Compound, Space group, System, Theory, Average volume per atom [Å3/atom], lab value
cubic TaSrSbO6, F-43m, -, LAK, 14, -
trigonal Li2HfN2 (lithium hafnium nitride), P-3m1, -, SevenNet-l3i5+D3(BJ) (machine-learned potential), 10, -
rhombohedral Sn3Ge3P8, R3, -, r²SCAN, 23, -
tetragonal ZnSn3O4 (zinc tin oxide), P4mm, -, rev-vdW-DF2, 18, -
cubic Ca2PbZrO6 (calcium lead zirconium oxide), Fm-3m, -, MACE-MPA-0 (machine-learned potential), 15, -
GaS, Fm-3m, -, PBEsol+D3, 17, GaS (P63/mmc): volume = 21.57 Å³/atom (diffraction)
2H-SiGe, -, -, GGA-PBE, 22, -
orthorhombic HfMo2Si6 (hafnium molybdenum silicide), C222, -, optB86b-vdW, 14, -
LaNi2As2, I4/mmm, -, r²SCAN, 17, -
orthorhombic CuTaRuCo5 intermetallic, Pmm2, -, MACE-MPA-0 (machine-learned potential), 12, -
D022 Al3Mo, -, +0.8% axial strain in the [110] direction, GGA-PBEsol, 15, unstrained Al3Mo (Cm): volume = 15.11 Å³/atom (diffraction)
Au2HgSiTe4, I-42m, -, GGA-PBE, 32, -